DFT results

alpha-BeSO$_{4}$
functional: PBE
calculated E$_{g}$^dir: 7.304 eV

InP, -1% biaxial strain parallel to (001)
functional: CHGNet 0.3.0 (machine-learned potential)
atomic volume: 26.2 Å3/atom
expt.: unstrained InP (F-43m): volume = 25.27 Å³/atom (diffraction)

In$_{2}$GaAlS$_{6}$ (P-6m2, hexagonal)
functional: LDA
remark: doubtful: the gap is so narrow that the bands may be crossed or inverted
calculated bandgap: 0.14 eV

Te-I
functional: PBE+D3(BJ)
bulk elastic modulus: 39 GPa
expt.: bulk modulus = 23 GPa (298 K, isothermal)

In$_{2}$Ga$_{2}$NAs$_{3}$ (Pm, monoclinic), +0.5% biaxial strain parallel to (100)
functional: PBE
energy difference ΔE with respect to the unstrained lattice: 0.455 meV/atom
average in-plane normal stress (+ tensile, − compressive): 0.636 GPa

CoNi$_{3}$O$_{4}$ (P2/m, monoclinic), +1.5% axial strain in the [100] direction
functional: PBEsol
largest atomic spin magnetic moment: 2.289 Bohr magnetons
energy difference ΔE with respect to the unstrained lattice: 0.942 meV/atom
applied uniaxial stress (σ > 0 for tension): 2.297 GPa

TiNbSi$_{2}$ (Cmmm, orthorhombic), +2.4% biaxial strain parallel to (001)
functional: PBEsol
atomic volume: 15.3 Å3/atom

SrSiSb (R3, rhombohedral)
functional: r²SCAN
remark: doubtful: it includes the strain energy of another functional's geometry
formation enthalpy: -0.41 eV per atom

HfZr2TiN4 (Pmm2), +3% biaxial strain in the (001) plane
functional: PBEsol
atomic volume: 11.6 Å3/atom

Li$_{4}$YVO$_{6}$ (C2, monoclinic)
functional: PBEsol
direction-averaged hole mass m$_{h}$ (harmonic mean): 1.658 mₑ

InGaAlP3 (P3m1), -2.25% uniaxial strain along [1-100]
functional: PET-OMAD-S (machine-learned potential)
remark: without LO-TO splitting
top zone-centre optical mode: 429 cm-1

HfGa$_{8}$ (I4/mmm, tetragonal)
functional: PBE
atomic volume: 18.3 Å3/atom

HfTaNb$_{4}$N$_{6}$ (Pm, monoclinic), -2.4% axial strain in the [010] direction
functional: r²SCAN
cell parameter a: 2.922 Å
lattice parameter b: 5.589 Å
unit-cell edge length c: 7.963 Å
mass per unit volume: 10.59 g cm⁻³
mean nearest-neighbour (NN) spacing: 2.195 Å
minimum distance from Nb to its nearest neighbors: 2.180 Å

HfTaN (Pmn2$_{1}$, orthorhombic), Pmn21 ordering, 42% unlike pairs
functional: r²SCAN
formation enthalpy: -1.23 eV per atom

ScAlO$_{3}$ (R3c, rhombohedral)
functional: PBEsol
frequency of the lowest Γ-point optical mode (negative values denote imaginary frequencies): 236.0 cm-1

TaVO$_{5}$ (P2$_{1}$/m, monoclinic)
functional: PET-OMat-S (machine-learned potential)
atomic volume: 13.3 Å3/atom
expt.: TaVO5 (Pnma): volume = 16.19 Å³/atom (diffraction)